When BaGa4 [I4/mmm, No. 139] is calculated with PET-MAD-S 1.6 (machine-learned potential), the formation energy from the elements is -0.53 eV/atom.
We ran HSE06 on SrPd2In [R-3m, No. 166] (remark: doubtful: it includes the strain energy of another functional's geometry) and found that its formation energy from the elements is -0.79 eV/atom.
When Ag3BrI2 [Imm2, No. 44] is calculated with r2SCAN, the formation energy from the elements is -0.46 eV/atom.
We ran r2SCAN+D3(BJ) on La5Ga2 [C2/c, No. 15] and found that its formation energy from the elements is -0.39 eV/atom.
We ran PET-MAD-S 1.6 (machine-learned potential) on AuCu5 [Cmmm, No. 65] and found that its formation energy from the elements is -0.02 eV/atom.
We ran MACE-MPA-0 (machine-learned potential) on IrCoAl2 [P4/mmm, No. 123] and found that its formation energy from the elements is -0.77 eV/atom.
When Ti3Pd2PtGe2Si [Amm2] is calculated with PET-OMat-S (machine-learned potential), the formation energy from the elements is -0.76 eV/atom.
When Cu4Sn3Bi [Pmm2, No. 25] is calculated with LDA, the formation energy from the elements is -0.02 eV/atom.
We ran BEEF-vdW on Ta2VRu5 [Pbam] (remark: doubtful: it includes the strain energy of another functional's geometry) and found that its formation energy from the elements is -0.33 eV/atom.
We ran r2SCAN+SOC on Ag2Cu5 [R-3m, No. 166] (remark: doubtful: it includes the strain energy of another functional's geometry) and found that its formation energy from the elements is 0.11 eV/atom.
When Au4Ag [I4/m, No. 87] is calculated with r2SCAN+SOC (remark: doubtful: it includes the strain energy of another functional's geometry), the formation energy from the elements is -0.04 eV/atom.
When Sc3Cu2Ga9 [Immm, No. 71] is calculated with r2SCAN, the formation energy from the elements is -0.45 eV/atom.
We ran r2SCAN on V4Mo5 [C2/m, No. 12] and found that its formation energy from the elements is -0.14 eV/atom.
When Ti8Ge4AlSnPb2 [C2/m, No. 12] is calculated with PBEsol, the formation energy from the elements is -0.26 eV/atom.
As measured, YTaO4 (M' monoclinic, P2/c) has a formation enthalpy of -2067 kJ/mol (powder, 298 K, oxide melt solution calorimetry with literature oxide enthalpies). When YTaO4 [I41/amd] is calculated with HSE06, the formation energy from the elements is -3.31 eV/atom.
When MgIn8 [I4/mmm, No. 139] is calculated with PBEsol, the formation energy from the elements is -0.02 eV/atom.
We ran HSE06 on PdPtAuZn [I4/mmm, No. 139] (remark: doubtful: it includes the strain energy of another functional's geometry) and found that its formation energy from the elements is -0.43 eV/atom.
When RbCdInI4Br2 [C2] is calculated with PBEsol, the formation energy from the elements is -1.01 eV/atom.
We ran HSE06 on BaHfP2O8 [C2/m, No. 12] and found that its formation energy from the elements is -3.09 eV/atom.
When TaNi2Al5 [I4/mmm, No. 139] is calculated with LDA (remark: doubtful: it includes the strain energy of another functional's geometry), the formation energy from the elements is -0.48 eV/atom.
When HfMnAu4 [P4/mmm] is calculated with SevenNet-0 (machine-learned potential), the formation energy from the elements is -0.35 eV/atom.
We ran r2SCAN on Ba2CN2Br2 [C2/m] and found that its formation energy from the elements is -1.73 eV/atom.
When CuPdCo8Ni [Cm, No. 8] is calculated with HSE06 (remark: doubtful: it relaxed to a cell whose proportions differ from the given one's by over 8%), the formation energy from the elements is -0.17 eV/atom.
When Mg3AgIn12 [P4/mmm, No. 123] is calculated with WC (remark: doubtful: it includes the strain energy of another functional's geometry), the formation energy from the elements is -0.04 eV/atom.
We ran vdW-DF-cx on SrRh2Ga2 [Fddd] (remark: doubtful: it includes the strain energy of another functional's geometry) and found that its formation energy from the elements is -0.66 eV/atom.
We ran r2SCAN on Ta4AuC3 [P63/mmc] and found that its formation energy from the elements is -0.64 eV/atom.
When a sheet of In2Ga2Se3Te [Pm] (1 layer) is calculated with PET-OMAD-S+D3(BJ) (machine-learned potential), the formation energy from the elements is -0.29 eV/atom.
When Zr4Cu2Au2AlGa3 [Cmm2] is calculated with LDA (remark: doubtful: it includes the strain energy of another functional's geometry), the formation energy from the elements is -0.50 eV/atom.
We ran HSE06+D3(BJ) on a two-dimensional (2D) nanosheet of WMo2ReSe8 [Pm, No. 6] (1 ML) (remark: doubtful: it includes the strain energy of another functional's geometry) and found that its formation energy from the elements is -0.38 eV/atom.
We ran r2SCAN on Pb8S2Te5Se [P2/m, No. 10] and found that its formation energy from the elements is -0.55 eV/atom.
When Al3B2P4As [Cm, No. 8] is calculated with r2SCAN, the formation energy from the elements is -0.40 eV/atom.
We ran LDA on NbMoWSSe5 [Cm, No. 8] (remark: doubtful: it includes the strain energy of another functional's geometry) and found that its formation energy from the elements is -0.82 eV/atom.